{"formula": "Ca3LaPb8", "sg": "P-4m2", "xc": "PBE+D3", "computed bandgap energy [eV]": 0.0}
{"formula": "MoSeTe", "case": "nanosheet", "xc": "HSE06", "computed bandgap energy [eV]": 1.8}
{"formula": "RuCo2Si6", "sg": "P-3m1", "xc": "TPSS", "computed bandgap energy [eV]": 0.0}
{"formula": "LiNbO3", "sg": "Pna21", "case": "+2.4% equibiaxial strain in (001), other strain components zero", "xc": "RPBE", "computed bandgap energy [eV]": 3.0, "experiment": "unstrained LiNbO3 (R3c): band gap = 4.0 eV (approximate)"}
{"formula": "AgBiGe2P4", "sg": "I-4", "case": "biaxially strained by +1% in the (001) plane", "xc": "PBEsol+D3(BJ)", "computed bandgap energy [eV]": 0.0}
{"formula": "ordered Mg0.5Zn0.5Se", "sg": "Cm", "xc": "PBEsol", "computed bandgap energy [eV]": 1.8}
{"formula": "cubic perovskite BaZrO3", "case": "+2.25% uniaxial deformation along [001], cell otherwise fixed", "xc": "r2SCAN", "computed bandgap energy [eV]": 3.6, "experiment": "unstrained BaZrO3 (perovskite, Pm-3m): band gap = 5.0 eV (powder, optical spectroscopy)"}
{"formula": "TlAl2CSb", "sg": "P4mm", "xc": "LDA", "computed bandgap energy [eV]": 0.0}
{"formula": "NbMo3S4Se4", "sg": "P3m1", "xc": "r²SCAN+rVV10", "computed bandgap energy [eV]": 0.0}
{"formula": "GaBiO4", "sg": "P3121", "xc": "PBE0@PBE", "computed bandgap energy [eV]": 3.1}
{"formula": "ZrNbNO3", "sg": "P21", "xc": "LDA", "computed bandgap energy [eV]": 2.5}
{"formula": "ZrPt3Se8", "sg": "P2/m", "case": "at 6 GPa", "xc": "LDA", "computed bandgap energy [eV]": 0.0}
{"formula": "ordered Zr0.5Ti0.5O2", "sg": "I41/amd", "xc": "PBEsol", "computed bandgap energy [eV]": 3.4, "experiment": "Zr0.5Ti0.5O2 (alloy, Pbcn): band gap = 3.65 eV (diffuse reflectance at room temperature)"}
{"formula": "TiC", "sg": "Fm-3m", "case": "in the TiN lattice", "xc": "PBE", "computed bandgap energy [eV]": 0.0}
{"formula": "Li2Sr6SbAsO12", "sg": "R-3", "xc": "r²SCAN+SOC", "computed bandgap energy [eV]": 3.8}
{"formula": "Cd2NF", "sg": "R-3m", "case": "uniaxially strained by +0.5% along [0001]", "xc": "r2SCAN", "computed bandgap energy [eV]": 0.0, "experiment": "unstrained Cd2NF (alloy, Fm-3m): optical gap = 2.48 eV (298 K, UV-vis diffuse reflectance)"}
{"formula": "Cd2SnGeO6", "sg": "R3", "xc": "HSE06", "computed bandgap energy [eV]": 2.7}
{"formula": "SrZnO2", "sg": "P4/mmm", "xc": "r2SCAN", "computed bandgap energy [eV]": 0.4, "experiment": "SrZnO2 (Pnma): band gap = 3.95 eV (nanostructure, optical absorption edge)"}
{"formula": "TiHfCN", "sg": "P4/mmm", "case": "-1.6% uniaxial strain along [001]", "xc": "PBEsol", "computed bandgap energy [eV]": 0.0}
{"formula": "K5NaS3", "sg": "P-62m", "xc": "HSE06@PBE", "computed bandgap energy [eV]": 2.3}
{"formula": "Ta2NbN3", "sg": "P-6", "xc": "SCAN", "computed bandgap energy [eV]": 0.0}
{"formula": "Co7GeSi", "sg": "P3m1", "xc": "PBEsol", "computed bandgap energy [eV]": 0.0}
{"formula": "TiTaAl4", "sg": "Amm2", "case": "uniaxially strained by -2% along [010]", "xc": "PBEsol", "computed bandgap energy [eV]": 0.0}
{"formula": "CrNbS4", "sg": "Cmmm", "case": "uniaxially strained by -1% along [001]", "xc": "PBEsol", "computed bandgap energy [eV]": 0.0}